Calculated properties

Within r²SCAN, Li3PdGa2Al3 (space group #189) (remark: doubtful) is found to have a density of states within about 0.2 eV of the Fermi level of 0.271 states/eV per atom.
Within r²SCAN, Pt7Pb (space group #225) (-2% (110) biaxial strain) (remark: doubtful: the average over energy may be far from the value at the Fermi level itself, and can even change the other way) is found to have a density of states within about 0.2 eV of the Fermi level of 1.016 states/eV per atom.
Within r²SCAN, Ti3PbO (space group #221) is found to have a density of states within about 0.2 eV of the Fermi level of 0.668 states/eV per atom, a spin polarisation near the Fermi level of -1.50 %, a shear modulus (Hill average) of 77.05 GPa, a Young's modulus (Hill average) of 189.7 GPa, an elastic constant C11 of 223.2 GPa and an elastic constant C12 of 64.79 GPa.
Within GGA-PBEsol, Mn3Sn (space group #194) is found to have a density of states within about 0.2 eV of the Fermi level of 1.047 states/eV per atom, a spin polarisation near the Fermi level of 22.09 %, a largest spin moment on one atom of 1.652 μB, a magnetocrystalline anisotropy (positive for an easy axis) of -0.079 meV/atom, a magnetocrystalline anisotropy per volume (positive for an easy axis) of -0.953 MJ/m³ and an orbital moment of the most magnetic element of 0.020 μB. In experiments on it, the ordered moment is 3 μB (for Mn, by neutron diffraction).